ZrPt2NiGe4 [Pm] was studied in RPBE (remark: doubtful: it includes the strain energy of another functional's geometry), where its ΔH_f equals -0.36 eV atom⁻¹.

Within DFT-PBEsol, baddeleyite (ZrO2) (ε_[010] = -1%, uniaxial) is found to have a distance from oxygen to the furthest atom in its first coordination sphere of 2.249 Å and an average transverse strain of 0.483 %.

NbZrHfN3 [P21/m] was studied in DFT-PBE, where its ΔH_f equals -1.53 eV atom⁻¹.

Within HSEsol, BiMn2Br [P3m1] is found to have a calculated E_gap of 0.36 eV.

In experiments on SiS2 (orthorhombic, Ibam), the density is 2.02 g/cm³. SiS2 [P63/mmc] was studied in PBE+D3(BJ), where its volumetric mass density equals 2.925 g/cm^3, its average nearest-neighbour interatomic distance equals 2.359 Å, its lattice constant a equals 3.212 Å, its lattice parameter c equals 11.72 Å and its shortest interatomic distance involving Si equals 2.359 Å.

NbCr3C4 [C2/m] (spins alternating (010) planes) was studied in rev-vdW-DF2, where its mean density of states in a window of roughly ±0.4 eV centred on E_F equals 0.797 states/eV per atom and its max. atomic spin moment m_s equals 1.549 μB.

Experiment gives MnYO3 (P63cm) an ordered moment of 3.3 μB (for Mn, 10 K, neutron powder diffraction). Within DFT-PBE, paraelectric hexagonal MnYO3 is found to have a max. atomic spin moment m_s of 3.934 μB.

AlGa4InSb6 [P3m1] was studied in MACE-MPA-0 (machine-learned potential), where its C44 equals 21.24 GPa.